Simulation summary

At the DFT-r2SCAN level, gamma-CuBr (110) (F-43m) (film 10.1 angstroms in thickness) shows an E_vac − E_CBM of 3.80 eV. At the DFT-r2SCAN level, the (11-20) surface of GaAlP2 (P3m1) (9.7 Å film) shows an E_vac − E_CBM of 3.92 eV. According to DFT-PBEsol, rhombohedral ordered MgS0.5Se0.5 (11-20) (R-3m) (film 5.6 angstroms in thickness) has an E_vac − E_CBM of 4.23 eV. According to DFT-PBEsol, a slab cut parallel to the (001) plane of ZrO2 (thickness ~8 Å, Hf replacing the outermost Zr atoms) has an E_vac − E_CBM of 2.18 eV. According to DFT-PBE, wurtzite CuCl (11-20) (film 7.6 angstroms in thickness) has an E_vac − E_CBM of 3.62 eV. According to DFT-PBEsol, orthorhombic CuSbS2 (100) (Pnma) (film 9.0 angstroms in thickness) has an E_vac − E_CBM of 4.82 eV. Measurements on CuSbS2 (Pnma) find an electron affinity of 3.43 eV (XPS). According to DFT-PBEsol, monoclinic ordered GaP0.4As0.4Sb0.2 (010) (Cm) (film 6.0 angstroms in thickness) has an E_vac − E_CBM of 4.91 eV. According to DFT-HSE06, orthorhombic CuAgS (010) (Cmcm) (film 13.4 angstroms in thickness) has an E_vac − E_CBM of 4.24 eV. According to PBE+D3(BJ), orthorhombic ordered Sn0.5Si0.5O2 (010) (Cmmm) (film 9.8 angstroms in thickness) has an E_vac − E_CBM of 5.71 eV. According to DFT-PBE, the (010) surface of GeSi3C3Sn (Cm) (6.9 Å film) has an E_vac − E_CBM of 4.61 eV. According to DFT-HSE06, a free-standing 2D crystal of monoclinic SnGeS3 (P21/c) (2L) has an E_vac − E_CBM of 3.63 eV. At the PBEsol+D3(BJ) level, monoclinic AlGaInN3 (001) (P21) (film 9.8 angstroms in thickness) shows an E_vac − E_CBM of 4.49 eV. According to DFT-HSE06, a free-standing 2D crystal of monoclinic ordered Sn0.25Ge0.75Se (P21/m) (2L) has an E_vac − E_CBM of 3.57 eV. At the HSE06@PBE level, monoclinic Zn2MgS3 (010) (Cm) (film 17.2 angstroms in thickness) shows an E_vac − E_CBM of 2.89 eV. According to DFT-PBE, the (110) surface of SnS2 (I-42d) (12.2 Å film) has an E_vac − E_CBM of 4.96 eV. Experiment gives SnS2 (P-3m1) an electron affinity of 4.16 eV (single crystal, 300 K, slight surface contamination, possible band bending, XPS and IPES). According to DFT-r2SCAN, cubic AlN (110) (F-43m) (film 18.6 angstroms in thickness) has an E_vac − E_CBM of 2.57 eV. In the lab, AlN (phase not stated) shows an electron affinity of 1.9 eV (clean surface, approximate). At the DFT (LDA) level, a free-standing 2D crystal of monoclinic Mo2WS3Se3 (Cm) (2L) (remark: doubtful) shows an E_vac − E_CBM of 4.03 eV. According to rev-vdW-DF2, a free-standing 2D crystal of trigonal Ge2Sb2Se5 (P-3m1) (2L) has an E_vac − E_CBM of 4.90 eV. At the DFT-PBEsol level, monoclinic ordered GeS0.2Te0.8 (010) (Cm) (film 6.1 angstroms in thickness) shows an E_vac − E_CBM of 4.33 eV. According to vdW-DF-cx, a free-standing 2D crystal of rhombohedral GeBiSbTe4 (R3m) (2L) (remark: doubtful) has an E_vac − E_CBM of 5.20 eV. At the DFT (LDA) level, a sheet of PbGeAs2 (Cm) (1 layer) (remark: doubtful) shows an E_vac − E_CBM of 4.39 eV. According to r²SCAN+rVV10, the (001) surface of tetragonal BaO2 (I4/mmm) (10.3 Å film) has an E_vac − E_CBM of 1.87 eV. According to r²SCAN+rVV10, a free-standing 2D crystal of monoclinic InSe (2L) has an E_vac − E_CBM of 3.83 eV. In experiments on InSe (layered, R3m), the electron affinity is 4.45 eV (few layers). According to HSE06@PBE, orthorhombic ordered Ge0.5Si0.5O2 (100) (Cmmm) (film 12.3 angstroms in thickness) has an E_vac − E_CBM of 4.99 eV. At the DFT-PBEsol level, the (11-20) surface of K2CdZnBi2 (P-6m2) (9.6 Å film) shows an E_vac − E_CBM of 3.23 eV. According to MS2, orthorhombic RbCsSiBrI5 (010) (Imm2) (film 7.9 angstroms in thickness) has an E_vac − E_CBM of 4.72 eV. At the DFT-PBE level, the (11-20) surface of HgZn2SeTe2 (P3m1) (4.3 Å film) shows an E_vac − E_CBM of 2.98 eV. At the PBEsol+D3 level, hexagonal AlInO3 (10-10) (P63/mmc) (film 5.6 angstroms in thickness) shows an E_vac − E_CBM of 4.60 eV. According to rev-vdW-DF2, a free-standing 2D crystal of orthorhombic GeSe (3L) has an E_vac − E_CBM of 3.82 eV. Experimentally, GeSe (Pnma) has an electron affinity of 4.27 eV (ionisation energy less the band gap). At the DFT-PBEsol level, monoclinic ZrSc2CaO6 (010) (P21/c) (film 7.7 angstroms in thickness) shows an E_vac − E_CBM of 2.50 eV. According to DFT-HSE06, a neutral Te vacancy (site 1 of 6) in a sheet of Bi3SbTe6 (20-atom cell) has an E_vac − E_CBM of 4.33 eV. At the DFT (LDA) level, rhombohedral ScKO2 (11-20) (R-3m) (film 7.9 angstroms in thickness) shows an E_vac − E_CBM of 1.40 eV.